First-principles data

DFT (r2SCAN) run on O16 Rh3 Sr8 Ta1 (I-4) finished: mean Bader basin volume (Sr) = 16.5 Å³, mean Bader basin volume (Rh) = 10.7 Å³, mean Bader basin volume (Ta) = 8.6 Å³, mean Bader basin volume (O) = 13.5 Å³
DFT (r2SCAN) run on Ag5 La1 (P6/mmm) finished: plasma frequency = 4.75 eV, rms Fermi velocity = 6.23 ×10⁵ m/s, resistivity times mean free path = 14.5 ×10⁻¹⁶ Ω m², lowest plasma frequency = 3.66 eV, highest plasma frequency = 6.41 eV, resistivity times mean free path along best axis = 8.55 ×10⁻¹⁶ Ω m²
DFT (r2SCAN) run on O3 Pd1 Sr1 (P6_3mc) finished: quadrupole coupling size (O) = 7.93 MHz, highest NQR line (O) = 2.36 MHz
r²SCAN+rVV10 run on K3 Sb2 Se6 Y1 (C2/m) finished: mean Bader charge (K) = 0.79 e, mean Bader charge (Y) = 1.96 e, mean Bader charge (Sb) = 1.09 e, mean Bader charge (Se) = -1.09 e
r²SCAN+rVV10 shifted to the HSE06 gap run on Ag1 Br1 Cl2 Cu1 (P-1) finished: refractive index at 589 nm (at 42° from a) = 2.17, refractive index at 589 nm (at 48° from a) = 3.11, refractive index at 589 nm (at 46° from b) = 4.32
DFT (r2SCAN) run on C1 Ge2 Mn2 Sc1 Y1 (Cm) finished: volume = 16.3 Å³ per atom
DFT (r2SCAN) run on Sr2Pt2Ga (Immm) finished: elastic constant (C11) = 136 GPa, elastic constant (C12) = 57.5 GPa, elastic constant (C13) = 47.8 GPa, elastic constant (C22) = 127 GPa, elastic constant (C23) = 34.1 GPa, elastic constant (C33) = 97.7 GPa
r²SCAN+rVV10 run on BaCaMgAsP (Cmc21) finished: elastic constant (C11) = 104 GPa, elastic constant (C12) = 38.5 GPa, elastic constant (C13) = 25.9 GPa, elastic constant (C22) = 88.3 GPa, elastic constant (C23) = 30.8 GPa, elastic constant (C33) = 54.0 GPa
r²SCAN+rVV10 run on C3H13CaO11P (P21) finished: electron mass (along b) = 1.4 m_e, electron mass (at 22° from the normal to the bc plane) = 2.1 m_e, electron mass (along [10−1]) = 3.8 m_e
r²SCAN shifted to the HSE06 gap run on Cs2 Cu1 F5 (P4/mmm) finished: onset of direct absorption at 1 per μm = 4.03 eV, calculated onset above band gap = 0.57 eV, onset of direct absorption at 10 per μm = 4.13 eV, direct absorption at 589 nm = 0.00 per μm, efficiency of an ideal solar cell 0.5 μm thick by direct absorption = 0.0 %
DFT (r2SCAN) run on B4 W1 Y1 (Pbam) finished: field gradient Vzz (Y) = -4.18 ×10²¹ V/m², field gradient's asymmetry (Y) = 0.57, field gradient Vzz (W) = -9.63 ×10²¹ V/m², field gradient's asymmetry (W) = 0.06
r²SCAN+U run on Cr1 F6 Rb3 (Fm-3m) finished: bulk modulus = 40 GPa
r²SCAN+U run on MgNiFe4O8 (C2/m) finished: net moment = 0.14 μB per atom [observed: MgNiFe4O8 (alloy, Fd-3m): saturation moment per atom 0.2132 μB (nanostructure, 5 K, SQUID saturation magnetization)]
DFT (r2SCAN) run on Mn4 Si4 Ti3 (Immm) finished: log moment slope with log volume = 1.82, hydrostatic bulk modulus = 140 GPa
DFT (r2SCAN) run on Y2Pd5Zn2In (P4/mbm) finished: nearest neighbours (Pd–Zn) = 2.50 Å, nearest neighbours (Y–Zn) = 2.79 Å, nearest neighbours (Pd–In) = 2.84 Å
r²SCAN+U+rVV10 run on Cr1 Cs1 I8 Zn2 (R-3) finished: electrons per atom (filled shells, Cs 5p) = 6.0, band centre from the valence band top (filled shells, Cs 5p) = -7.60 eV, electrons per atom (filled shells, Zn 3d) = 10, band centre from the valence band top (filled shells, Zn 3d) = -6.49 eV, electrons per atom (filled shells, Cr 3d) = 4.7, band centre from the valence band top (filled shells, Cr 3d) = -2.74 eV